{"formula": "Er2 Mg1 Se4", "sg": "Fd-3m, cubic", "xc": "r2SCAN+rVV10", "remark": "4f levels left out", "theoretical energy gap [eV]": 1.80}
{"formula": "CdI2-type hafnium disulfide", "case": "NSP calculation", "measured": "HfS2 (1T, CdI2-type, P-3m1): band gap 1.99 eV (300 K, optical absorption)", "xc": "rev-vdW-DF2", "theoretical energy gap [eV]": 0.91}
{"formula": "C1 La1 O1", "sg": "C2/m, monoclinic", "xc": "HSE06 hybrid DFT", "theoretical energy gap [eV]": 4.49}
{"formula": "15R-ZnS", "sg": "R3m", "measured": "ZnS (sphalerite, F-43m): band gap 3.8 eV (p-type)", "xc": "r2SCAN meta-GGA", "theoretical energy gap [eV]": 2.76}
{"formula": "Ba1 Nd2 O5 Zn1", "sg": "I4/mcm, tetragonal", "xc": "HSE06 hybrid DFT", "remark": "4f levels left out", "theoretical energy gap [eV]": 4.53}
{"formula": "CdSnBr4", "sg": "C2/m", "xc": "HSE06 hybrid DFT", "theoretical energy gap [eV]": 2.96}
{"formula": "Br48 Er7 Na24 Sc1", "sg": "P-1, triclinic", "xc": "HSE06 hybrid DFT", "remark": "4f levels left out", "theoretical energy gap [eV]": 4.74}
{"formula": "Ga1 In1 S3", "sg": "Cmc21, orthorhombic", "measured": "Ga1 In1 S3 (P61): band gap 2.73 eV (imaging spectroscopic ellipsometry)", "xc": "rev-vdW-DF2", "theoretical energy gap [eV]": 1.52}